Calculated properties

At the LDA level, WRh5 (P-62m) shows an energy of formation of -0.20 eV/atom.
At the HSE06 level, Li6YLuAs4 (C2/m) shows an energy of formation of -1.13 eV/atom.
According to r2SCAN+D3(BJ), MgLa2 (P4/mmm) has an energy of formation of -0.07 eV/atom.
According to SevenNet-l3i5 (machine-learned potential), Hg3Te2F2 (I213) has an energy of formation of -0.77 eV/atom.
At the LDA level, Al3BSb4 (Amm2) shows an energy of formation of 0.08 eV/atom.
According to PBEsol, CaCu2S2 (P-3m1) has an energy of formation of -1.00 eV/atom.
At the r²SCAN level, Cu3Au-type Pt3Sn shows an energy of formation of -0.39 eV/atom. In the lab, it shows a formation enthalpy of -200 kJ/mol (give or take 0.022, at 298 K, by direct calorimetry).
According to PBEsol, Na2ZnOTe (P4/mmm) has an energy of formation of -0.95 eV/atom.
At the r2SCAN+D3(BJ) level, SnTi3S8 (C2/m) shows an energy of formation of -1.29 eV/atom.
According to LDA, CsSbSTe (R3m) has an energy of formation of -0.65 eV/atom.
According to PBEsol, MoTi2Al (Fm-3m) has an energy of formation of -0.32 eV/atom.
According to PBEsol, RbGaH (R-3m) has an energy of formation of -0.18 eV/atom.